Simulation summary

Task: estimate the DFT (LDA) result for Zr2TiCrS8 in P-3m1.
Answer: calculated bandgap 0.0 eV

Q: What does DFT-r2SCAN give for rhombohedral Al3AuNb2 in R-3m?
A: The elastic tensor component C44 is 112.8 GPa, the Poisson's ratio (Voigt–Reuss–Hill average) is 0.220, the polycrystalline longitudinal sound velocity is 6.308 km s⁻¹, the transverse sound velocity vt of the polycrystalline aggregate is 3.778 km s⁻¹ and the θD from the mean sound velocity is 493.7 K.

Q: What does N12 give for orthorhombic Ga4InP3Sb2 in Imm2 (uniaxially strained by +0.8% along [001])?
A: The volume per atom is 24 Å^3/atom.

Q: What does SevenNet-l3i5+D3(BJ) (machine-learned potential) give for tetragonal TiGeO4 in I-4m2?
A: The B0 is 181 GPa.

Q: What does r2SCAN+D3(BJ) give for rhombohedral PtHf2S6 in R-3?
A: The ρ is 6.463 g/cm3, the mean NN distance is 2.448 angstrom, the cell parameter a is 6.116 angstrom, the unit-cell parameter c is 17.71 angstrom and the avg. NN distance at the S site (3 neighbors) is 2.495 angstrom.

When unstrained MgTi2O5 (pseudobrookite, Cmcm) is measured, the band gap is 3.4 eV.
Task: estimate the MS2 result for karrooite (MgTi2O5) in Cmcm (+1.6% biaxial strain in the (010) plane).
Answer: calculated lowest direct band-gap energy E_dir 3.281 eV

Task: estimate the DFT-PBEsol result for rhombohedral CdSn4Se2Te3 in R3m.
Answer: volume per atom 28 Å^3/atom

Task: estimate the DFT-r2SCAN result for trigonal Cu3Lu3SeS5 in P31m (applied [1-100]–[11-20] shear of +1.5%).
Answer: hole effective mass (harmonic mean over directions) 0.546 m_0, energy relative to the unstrained structure 0.656 meV per atom and shear stress 0.708 GPa

Task: estimate the DFT-PBEsol result for orthorhombic Co2FeNb2 in Immm.
Answer: ΔEf -0.1 eV/atom

Q: What does PBEsol+D3(BJ) give for trigonal CdInCsCl6 in P312?
A: The volume per atom is 32 Å^3/atom.

Task: estimate the WC result for orthorhombic MoV2O8 in Cmm2.
Answer: calculated bandgap 0.8 eV

Q: What does DFT-HSE06 give for orthorhombic WFeO4Cl in Pmmn (parallel (FM) spin order)?
A: The calculated bandgap is 3.2 eV.

Q: What does SevenNet-0 (machine-learned potential) give for tetragonal CdNaPS4 in I-4 (remark: without LO-TO splitting)?
A: The ω_max(Γ) is 470 cm-1.

Task: estimate the DFT-HSE06 result for tetragonal Pt3Ta in I4/mmm.
Answer: elastic tensor component C33 404.8 GPa, elastic tensor component C44 140.6 GPa, Poisson's ratio (Voigt–Reuss–Hill average) 0.315, polycrystalline longitudinal sound velocity 4.681 km s⁻¹, transverse sound velocity vt of the polycrystalline aggregate 2.432 km s⁻¹ and θD from the mean sound velocity 324.8 K

Task: estimate the MS-B86bl result for tetragonal Ag3RhSc4 in P4/mmm.
Answer: ΔEf -0.5 eV/atom

Task: estimate the DFT-HSE06 result for monoclinic C4H7I2NTe2 in Cc (uniaxially strained by +1.2% along [001]).
Answer: calculated lowest direct band-gap energy E_dir 2.802 eV, hole effective mass (harmonic mean over directions) 3.441 m_0, energy relative to the unstrained structure 0.059 meV per atom and applied uniaxial stress (σ > 0 for tension) 0.046 GPa

Task: estimate the r2SCAN+rVV10 result for orthorhombic BiPt4Hf4Sb3 in Fmm2.
Answer: DOS within ~0.4 eV of EF 0.537 states/eV per atom

Task: estimate the BEEF-vdW result for scheelite-type MoCaO4 in I4_1/a (biaxially strained by +1.6% in the (100) plane).
Answer: me* 2.51 m_0

Q: What does PET-OMAD-S (machine-learned potential) give for Ga6P4SbAs in C222 (remark: without LO-TO splitting)?
A: The ω_max(Γ) is 350 cm-1.

Task: estimate the DFT-PBEsol result for orthorhombic AlZr3O in Cmcm (biaxially strained by +1.5% in the (001) plane).
Answer: volume per atom 17 Å^3/atom

Task: estimate the DFT-PBEsol result for tetragonal CrTi8 in I4/mmm.
Answer: ΔEf 0.1 eV/atom

Task: estimate the DFT-HSE06 result for tetragonal GaNa3 in P4/mmm.
Answer: ΔEf 0.1 eV/atom

Q: What does MACE-MPA-0 (machine-learned potential) give for cubic GaRuMnNb in F-43m (biaxially strained by -3% in the (001) plane)?
A: The energy relative to the unstrained structure is 24.04 meV per atom and the average in-plane stress (tensile positive) is -8.126 GPa.

Q: What does PBEsol+D3(BJ) give for trigonal ZnCa2O3 in P-3m1?
A: The calculated bandgap is 3.4 eV.

Task: estimate the WC result for MgAg6Al in P4/mmm.
Answer: ΔEf -0.1 eV/atom

Q: What does MACE-MPA-0 (machine-learned potential) give for CrFe5Al4 in P4/mmm?
A: The elastic tensor component C44 is 133.5 GPa, the Poisson's ratio (Voigt–Reuss–Hill average) is 0.226, the polycrystalline longitudinal sound velocity is 6.519 km s⁻¹, the transverse sound velocity vt of the polycrystalline aggregate is 3.878 km s⁻¹ and the θD from the mean sound velocity is 564.5 K.

Experimentally, unstrained Mg3BN3 (P63/mmc) has a volume of 12.46 Å³/atom (diffraction).
Task: estimate the WC result for tetragonal Mg3BN3 in P4/mmm (biaxially strained by +0.75% in the (100) plane).
Answer: volume per atom 11 Å^3/atom

Task: estimate the DFT-r2SCAN result for tetragonal Al5Mn2La in I4/mmm.
Answer: DOS within ~0.4 eV of EF 0.450 states/eV per atom and largest on-site spin moment 3.435 Bohr magnetons

Q: What does SCAN give for cubic BiCu3S4 in P-43m?
A: The calculated bandgap is 0.0 eV.

Task: estimate the LAK result for Pb3Se2Te in P2/m.
Answer: calculated lowest direct band-gap energy E_dir 0.786 eV

Q: What does PET-OMAD-S (machine-learned potential) give for trigonal CdHgMgSe3 in P3m1?
A: The elastic tensor component C44 is 11.52 GPa, the Poisson's ratio (Voigt–Reuss–Hill average) is 0.375, the polycrystalline longitudinal sound velocity is 3.397 km s⁻¹, the transverse sound velocity vt of the polycrystalline aggregate is 1.520 km s⁻¹ and the θD from the mean sound velocity is 168.7 K.

Q: What does DFT-PBEsol give for tetragonal Cd5OSe4 in I-4m2 (at the lattice parameters of Cd5OS4)?
A: The calculated lowest direct band-gap energy E_dir is 0.355 eV.